Within SevenNet-0 (machine-learned potential), Ta3Nb2N5 (P-6m2) (remark: without LO-TO splitting) is found to have a highest-frequency Γ mode without LO–TO splitting of 605 cm^-1.

Within SevenNet-l3i5 (machine-learned potential), orthorhombic BaMgTe<sub>2</sub> (Cmcm) (remark: without LO-TO splitting) is found to have a highest-frequency Γ mode without LO–TO splitting of 225 cm^-1.

La2NiCu (Amm2) (on the lattice of La2PdCu) was studied in hybrid DFT (HSE06) (remark: without LO-TO splitting), where its highest-frequency Γ mode without LO–TO splitting equals 130 cm^-1.

rhombohedral SrB<sub>2</sub>HfO<sub>6</sub> (R-3c) was studied in DFT (r2SCAN) (remark: without LO-TO splitting), where its highest-frequency Γ mode without LO–TO splitting equals 1256 cm^-1.

Within MACE-MPA-0 (machine-learned potential), Pb2MgSnSe4 (P2/m) (remark: without LO-TO splitting) is found to have a highest-frequency Γ mode without LO–TO splitting of 173 cm^-1.

Within DFT (PBEsol), Rb4TlF5 (I4) (remark: without LO-TO splitting) is found to have a highest-frequency Γ mode without LO–TO splitting of 202 cm^-1.

monoclinic ZrS<sub>2</sub>Br<sub>2</sub> (C2/m) (-1% biaxial strain in the (001) plane) was studied in r2SCAN+D3(BJ) (remark: without LO-TO splitting), where its highest-frequency Γ mode without LO–TO splitting equals 558 cm^-1.

Within DFT (r2SCAN), monoclinic Mg<sub>2</sub>Si<sub>2</sub>P<sub>3</sub>Sb (C2) (on the lattice of Mg2Si2P3As) (remark: without LO-TO splitting) is found to have a highest-frequency Γ mode without LO–TO splitting of 503 cm^-1.

tetragonal Zr<sub>2</sub>PdSi<sub>2</sub> (P4/mbm) was studied in PET-OMat-S (machine-learned potential) (remark: without LO-TO splitting), where its highest-frequency Γ mode without LO–TO splitting equals 429 cm^-1.

Within DFT (PBEsol), CaMgAuAl (Cmc21) (remark: without LO-TO splitting) is found to have a highest-frequency Γ mode without LO–TO splitting of 284 cm^-1.

rhombohedral Pb<sub>4</sub>S<sub>2</sub>SeTe (R3m) was studied in DFT (PBEsol) (remark: without LO-TO splitting), where its highest-frequency Γ mode without LO–TO splitting equals 218 cm^-1.

As measured, Al2O3 (corundum, R-3c) has a highest zone-centre phonon of 751 cm⁻¹ (ceramic, Raman backscattering). Within DFT (r2SCAN), hexagonal aluminum(III) oxide (P6<sub>3</sub>/mmc) (remark: without LO-TO splitting) is found to have a highest-frequency Γ mode without LO–TO splitting of 858 cm^-1.

Within DFT (PBEsol), trigonal KLiCdO<sub>2</sub> (P3m1) (remark: without LO-TO splitting) is found to have a highest-frequency Γ mode without LO–TO splitting of 498 cm^-1.

Within r2SCAN+rVV10, hexagonal vanadium(IV) telluride (P-6m2) (on the lattice of MoTe2) (remark: without LO-TO splitting) is found to have a highest-frequency Γ mode without LO–TO splitting of 311 cm^-1.

Within PET-OMAD-S (machine-learned potential), AuCuHgGeS4 (I-4) (on the lattice of AuCuHgSiS4) (remark: without LO-TO splitting) is found to have a highest-frequency Γ mode without LO–TO splitting of 366 cm^-1.

MgZn2Ge3As6 (C2) (on the lattice of Zn2CdGe3As6) was studied in SevenNet-0 (machine-learned potential) (remark: without LO-TO splitting), where its highest-frequency Γ mode without LO–TO splitting equals 268 cm^-1.

Within optPBE-vdW, trigonal KCdSbCl<sub>6</sub> (P312) (-3% biaxial strain in the (0001) plane) (remark: without LO-TO splitting) is found to have a highest-frequency Γ mode without LO–TO splitting of 246 cm^-1.

Within PET-OMat-S (machine-learned potential), rhombohedral InGa<sub>2</sub>B<sub>2</sub>As<sub>5</sub> (R3m) (at 1.5 GPa) (remark: without LO-TO splitting) is found to have a highest-frequency Γ mode without LO–TO splitting of 622 cm^-1.

tetragonal SrRuIrSi<sub>2</sub> (I-4m2) was studied in PET-OMat-S (machine-learned potential) (remark: without LO-TO splitting), where its highest-frequency Γ mode without LO–TO splitting equals 374 cm^-1.

cubic IrCoZnGa (F-43m) was studied in DFT (PBEsol) (remark: without LO-TO splitting), where its highest-frequency Γ mode without LO–TO splitting equals 231 cm^-1.

When GaAs (P63mc) is measured, the highest zone-centre phonon is 267 cm⁻¹ (nanostructure, Raman scattering at room temperature). wurtzite GaAs (P63mc) (-3% biaxial strain in the (11-20) plane) was studied in DFT (PBEsol) (remark: without LO-TO splitting), where its highest-frequency Γ mode without LO–TO splitting equals 284 cm^-1.

Within hybrid DFT (HSE06), B19 MoIr (Pmma) (+1% biaxial strain in the (001) plane) (remark: without LO-TO splitting) is found to have a highest-frequency Γ mode without LO–TO splitting of 223 cm^-1.

rhombohedral InGa<sub>4</sub>N<sub>2</sub>As<sub>3</sub> (R3m) (at 3 GPa) was studied in DFT (r2SCAN) (remark: without LO-TO splitting), where its highest-frequency Γ mode without LO–TO splitting equals 631 cm^-1.

Ge5SiN8 (F-43m) (+1.5% biaxial strain in the (111) plane) was studied in DFT (r2SCAN) (remark: without LO-TO splitting), where its highest-frequency Γ mode without LO–TO splitting equals 850 cm^-1.